Task: estimate the r²SCAN result for ordered GaSb0.125P0.875 [F-43m, no. 216].
Answer: net magnetization 0.00 Bohr magnetons per atom

Task: estimate the r2SCAN+rVV10 result for Cu2HgSiTe3S [Cm, no. 8].
Answer: enthalpy of formation -0.20 eV per atom

Q: What does r²SCAN give for kesterite Ag2ZnSnTe4?
A: The volumetric mass density is 5.87 g cm⁻³, the formation energy ΔE_cp relative to the most competing phases is -11 meV/atom and the cohesive energy is 2.72 eV per atom.

Task: estimate the r²SCAN result for W2Be [I4/mcm, no. 140].
Answer: volumetric mass density 16.00 g cm⁻³, cohesive energy 6.68 eV per atom and D(E_F) 0.305 per eV per atom

Q: What does r²SCAN give for the (010) surface of In5As3S3 [Cm]?
A: The ionization energy is 5.93 eV.

Task: estimate the HSE result for Er2CI2 [P-3m1, no. 164] (remark: 4f levels left out).
Answer: calculated minimum direct energy gap 1.65 eV and calculated electronic band gap E_g with SOC included 0.87 eV

Task: estimate the r²SCAN result for W4Mo5 [I4/mmm, no. 139].
Answer: formation energy ΔE_cp relative to the most competing phases 7 meV/atom and D(E_F) 0.52 per eV per atom

Task: estimate the r²SCAN result for Nd5Ir3 [I4/mcm, no. 140] (remark: 4f moments left out).
Answer: net magnetization 0.00 Bohr magnetons per atom

Q: What does r2SCAN+U give for Sr3LaCo2O8 [Amm2, no. 38]?
A: The volumetric mass density is 5.92 g cm⁻³ and the formation energy ΔE_cp relative to the most competing phases is -9 meV/atom.

Task: estimate the r²SCAN result for Sc5HfC4 [C2/m].
Answer: G 88 GPa and Young's modulus 212 GPa

Task: estimate the r²SCAN result for Sc7Si2Te2 [Imm2, no. 44].
Answer: volumetric mass density 4.26 g cm⁻³, formation energy ΔE_cp relative to the most competing phases 35 meV/atom, cohesive energy 4.69 eV per atom and D(E_F) 0.62 per eV per atom

Q: What does the study of doping limits (r2SCAN+rVV10, against HSE06's band edges) give for SrTeO4 [Pbcn]?
A: The E_C − E_F at the n-type doping limit is 0.02 eV and the p-type pinning energy relative to the VBM is 1.18 eV.

Q: What does r2SCAN+rVV10 give for Ag32Sn7IrSe32 [Cm]?
A: The max. atomic moment is 0.28 μ_B, the spontaneous magnetization is 0.00 T and the magnetic energy difference ΔE = E_other − E_FM (lowest-energy other order) is -3 meV per magnetic atom.

Q: What does r²SCAN give for a (01-12)-oriented Sc3AsTe2 surface [R-3m, no. 166]?
A: The r2SCAN molecular adsorption energy of H2O is -0.93 eV.

Task: estimate the DD-r2SCANH with spin-orbit coupling result for LiMg2GaTe4 [I-42m, no. 121].
Answer: lowest direct band-to-band transition energy minus band gap in DD-r2SCANH 0.29 eV

Task: estimate the r2SCAN+rVV10 result for a (105)-oriented CoCd4In7Sn4As16 surface [I-4, no. 82].
Answer: surface energy per unit area 0.79 J m-2

Q: What does r²SCAN give for a (110)-oriented Ti4GeSb2 surface [I4/mcm, no. 140]?
A: The r2SCAN molecular adsorption energy of NH3 is -0.95 eV.

Q: What does r2SCAN+rVV10 give for Dy6Ni2Sn [Immm]?
A: The G is 26 GPa and the Young's modulus is 68 GPa.

Q: What does HSE give for ordered Mg0.2Cd0.8Te [R3m, no. 160]?
A: The calculated energy gap is 1.78 eV.

Task: estimate the r²SCAN result for the (310) surface of Ta4NiB [P4/nbm] (no spin).
Answer: workfunction 4.05 eV

Task: estimate the r²SCAN result for BiScSe3 [P21/m] (remark: no self-trapped carrier was found).
Answer: stabilization energy due to electron self-trapping 0.00 eV and E_ST (electron localised on a metal or metalloid) 0.00 eV

Q: What does HSE give for BaCu2SnS4 [P3121]?
A: The calculated minimum direct energy gap is 1.65 eV and the calculated electronic band gap E_g with SOC included is 1.63 eV.
In the lab, BaCu2SnS4 (P3121) shows a band gap of 1.88 eV (UV-vis diffuse reflectance) and a band gap of 1.96 eV (powder).

Q: What does r²SCAN give for MoN2 (molybdenum dinitride) [Fd-3m, no. 227]?
A: The G is 25 GPa and the Young's modulus is 71 GPa.

Task: estimate the HSE result for NaLaMgWO6 [C2/m, no. 12].
Answer: calculated minimum direct energy gap 4.75 eV, volumetric mass density 6.45 g cm⁻³ and formation energy ΔE_cp relative to the most competing phases -7 meV/atom